Simulation summary

We ran GGA-PBEsol on BIn2LaRh2 (#123) and found that its volume is 18.5 Å^3/atom.

We ran LDA on anticotunnite Li2O (uniaxial strain ∥ [100]: +1.6%) and found that its volume is 7.5 Å^3/atom. As measured, unstrained Li2O (Fm-3m) has a volume of 8.19 Å³/atom (diffraction).

When Hf3OTa (#221) is calculated with GGA-PBEsol, the volume is 17.0 Å^3/atom.

When AgNi4Sn (F-43m) is calculated with r²SCAN, the volume is 13.1 Å^3/atom.

When rhombohedral BaO3Ti (#160) (uniaxial strain ∥ [11-20]: +0.5%) is calculated with LDA, the volume is 12.4 Å^3/atom. Measurements on unstrained BaO3Ti (R3m) find a volume of 12.84 Å³/atom (diffraction).

When Ga2SeSi (#122) (-0.5% (100) biaxial strain) is calculated with GGA-PBEsol, the volume is 22.8 Å^3/atom.

When Ag3SSe3V (#160) is calculated with PET-OMAD-S+D3(BJ) (machine-learned potential), the volume is 25.0 Å^3/atom.

When NSc2Ti (#71) is calculated with rev-vdW-DF2, the volume is 16.7 Å^3/atom.

When Pd2SrZn (#166) is calculated with BEEF-vdW, the volume is 22.7 Å^3/atom.

When Ag2S4SiZn (#7) (uniaxial strain ∥ [001]: -3%) is calculated with MACE-MPA-0 (machine-learned potential), the volume is 21.3 Å^3/atom.

When AgIrW2 (#47) is calculated with GGA-PBEsol, the volume is 15.2 Å^3/atom.

We ran LDA on Cd2S2Se3Zn3 (#44) and found that its volume is 22.6 Å^3/atom.